Calculated properties

PET-OMat-S (machine-learned potential) gives MgCd<sub>5</sub>S<sub>4</sub>Se<sub>2</sub> (Cm) a mean atomic volume of 26.9 Å³/atom.

PET-MAD-S 1.6+D3(BJ) (machine-learned potential) gives ZnPS<sub>3</sub> (C2/m) a mean atomic volume of 19.6 Å³/atom.

PET-OMAD-S (machine-learned potential) predicts that BaMg<sub>4</sub>Ga<sub>2</sub>Si (P4/mmm) has a mean atomic volume of 23.5 Å³/atom.

r2SCAN+rVV10 predicts that CuNiO<sub>2</sub> (C2/m) (-0.5% biaxial strain in the (001) plane) (remark: doubtful) has a mean atomic volume of 9.4 Å³/atom.

PET-OMAD-S (machine-learned potential) gives CaAu3Al2 (P6/mmm) a mean atomic volume of 19.1 Å³/atom.

r2SCAN+rVV10 predicts that Hf2TiN (P63/mmc) has a mean atomic volume of 16.0 Å³/atom.

r2SCAN+rVV10 predicts that LaScIn<sub>2</sub>O<sub>6</sub> (R-3) (-0.8% uniaxial strain along [11-20]) has a mean atomic volume of 15.0 Å³/atom.

PET-OMAD-S (machine-learned potential) predicts that InGa2As2P (Cm) has a mean atomic volume of 23.6 Å³/atom.

EAM (force field) predicts that Al6CuNi5 (Immm) has a mean atomic volume of 16.4 Å³/atom.

SCAN0 predicts that Be<sub>2</sub>Ge<sub>2</sub>PAs<sub>3</sub> (C2) has a mean atomic volume of 18.7 Å³/atom.

MACE-MPA-0 (machine-learned potential) gives Au<sub>3</sub>Si (P6<sub>3</sub>/mmc) a mean atomic volume of 17.6 Å³/atom.

LDA gives InHCl (I4/mmm) a mean atomic volume of 21.7 Å³/atom.

r2SCAN gives CaAg<sub>2</sub>S<sub>2</sub> (P-3m1) a mean atomic volume of 20.7 Å³/atom.

rigid-ion Morse (force field) predicts that BaGeO3 (P212121) has a mean atomic volume of 17.6 Å³/atom.

PBEsol gives Cu<sub>2</sub>GaAlO<sub>4</sub> (I-4) a mean atomic volume of 11.2 Å³/atom.

r2SCAN+SOC gives W<sub>3</sub>NbSi<sub>8</sub> (P4/mmm) a mean atomic volume of 13.7 Å³/atom.

r2SCAN gives YAP (yttrium orthoaluminate) (-1.6% biaxial strain in the (001) plane) a mean atomic volume of 10.0 Å³/atom. When unstrained YAlO3 (P63/mmc) is measured, the volume is 12.34 Å³/atom (diffraction).

HSE06 predicts that Mg<sub>2</sub>Cd<sub>3</sub>Se<sub>5</sub> (R-3m) has a mean atomic volume of 22.0 Å³/atom.

r2SCAN+SOC predicts that HfIn<sub>2</sub>Ga (I-4m2) has a mean atomic volume of 20.4 Å³/atom.

PBEsol predicts that AgAlTe2 (P3m1) has a mean atomic volume of 26.1 Å³/atom. Experiment gives AgAlTe2 (I-42d) a volume of 29.31 Å³/atom (diffraction).

MACE-MPA-0+D3(BJ) (machine-learned potential) gives YScAl<sub>2</sub>N<sub>4</sub> (C2/m) (+2.4% biaxial strain in the (010) plane) a mean atomic volume of 10.9 Å³/atom.

r2SCAN-L predicts that MgHfPd<sub>2</sub> (Fm-3m) (+1% biaxial strain in the (111) plane) has a mean atomic volume of 17.3 Å³/atom.

PBEsol gives MgZrZn<sub>2</sub> (Fm-3m) a mean atomic volume of 17.1 Å³/atom.

GFN1-xTB (tight binding) gives hexagonal diamond silicon (P6<sub>3</sub>/mmc) (-1% uniaxial strain along [0001]) a mean atomic volume of 21.9 Å³/atom. When unstrained Si (Fd-3m) is measured, the volume is 20.02 Å³/atom (298 K, diffraction).

PBEsol gives w-boron arsenide (-4.5% uniaxial strain along [0001]) a mean atomic volume of 13.1 Å³/atom. As measured, unstrained BAs (F-43m) has a volume of 13.63 Å³/atom (diffraction).

r2SCAN predicts that YScRhNi (F-43m) has a mean atomic volume of 17.9 Å³/atom.

HSE06 predicts that In<sub>3</sub>Al<sub>2</sub>P<sub>2</sub>As<sub>3</sub> (R3m) (-1% biaxial strain in the (0001) plane) has a mean atomic volume of 24.7 Å³/atom.

LDA gives Be<sub>2</sub>Mg<sub>2</sub>STe<sub>3</sub> (P-4m2) a mean atomic volume of 24.0 Å³/atom.

PBEsol gives TaMo<sub>7</sub> (Cmmm) a mean atomic volume of 15.6 Å³/atom.

HISS gives Ti<sub>3</sub>ReCo<sub>2</sub> (P4/mmm) a mean atomic volume of 13.5 Å³/atom.

r2SCAN gives CsCl-type MgSc a mean atomic volume of 23.3 Å³/atom.

PBEsol predicts that CuAl2Se4 (I-42m) has a mean atomic volume of 22.6 Å³/atom.